Calculated properties

LiNbO3-type ZnGeO₃ by MACE-MPA-0 (machine-learned potential) → volume 9.9 A^3/atom
Cu₃ZnTe₄ (P4̄3m) by r2SCAN → volume 24.0 A^3/atom
NbCo₂ (P6₃/mmc), -0.8% biaxial strain in the (0001) plane by PBEsol → volume 12.1 A^3/atom; vs measured: unstrained NbCo2 (Fd-3m): volume = 12.95 Å³/atom (diffraction)
Cr₄AgHgSe₈ (F4̄3m) by LDA → volume 20.6 A^3/atom
Mn₂GeSe₄ (I4̄2m) by LDA → volume 22.2 A^3/atom; vs measured: Mn2GeSe4 (Pnma): volume = 23.35 Å³/atom (diffraction)
Cu₂SiSe₄ (I4̄2m) by SOGGA → volume 20.6 A^3/atom
AlB₂N₃ (P6₃/m) by rVV10 → volume 10.7 A^3/atom
K2AlF6 (P-3m1) by SevenNet-0 (machine-learned potential) → volume 14.8 A^3/atom